DFT results

| Formula | Symmetry | Method | Remark | Result | observed |
|---|---|---|---|---|---|
| Cs$_{5}$AsS$_{4}$F$_{2}$ | Amm2 | r2SCAN+rVV10 | - | calculated band gap 2.32 eV | - |
| Mg$_{14}$ZnGa | P$\bar{6}$m2 | DFT (r2SCAN) | - | ΔE$_{f}$ -0.01 eV per atom | - |
| (1 3 1) Ti$_{3}$GeN surface | Cmcm | DFT (r2SCAN) | - | surface energy γ 2.10 J/m2 | - |
| (01$\bar{1}$2) delafossite YCuO$_{2}$ surface | R$\bar{3}$m | DFT (r2SCAN) | - | surface energy γ 0.81 J/m2 | - |
| YU$_{2}$O$_{6}$ | Immm | DFT (r2SCAN) | the magnetic order is undecided | largest site-resolved magnetic moment 1.34 Bohr magnetons; magnetic polarization J 0.30 T | - |
| CuCdF$_{4}$ | I4/mcm | DFT (r2SCAN) | - | total magnetic moment per atom 0.00 μB per atom | - |
| Mg$_{2}$Sn | P$\bar{6}$2m | DFT (r2SCAN) | - | volume 23.7 Å3/atom | Mg2Sn (Fm-3m): volume = 25.73 Å³/atom (diffraction) |
| Co$_{3}$Ni$_{13}$ | Amm2 | DFT (r2SCAN) | - | G-modulus 86 GPa; elastic modulus (E) 229 GPa | - |
| Cu4O3 | I41/amd | DFT (r2SCAN) | - | volume 11.8 Å3/atom | volume = 12.09 Å³/atom (diffraction) |
| (2 1 4) Sc$_{4}$AuCd$_{3}$ surface | P4/mmm | DFT (r2SCAN) | perhaps lowered by a distortion | surface energy γ 1.30 J/m2 | - |
| (1 0 3) SbSeBr surface | Pnma | r2SCAN+rVV10 | - | surface energy γ 0.26 J/m2 | - |
| monoclinic BaBiO$_{3}$ | C2/m | derived from DFT (r2SCAN) | - | r²SCAN bandgap before the G₀W₀ correction 0.29 eV | - |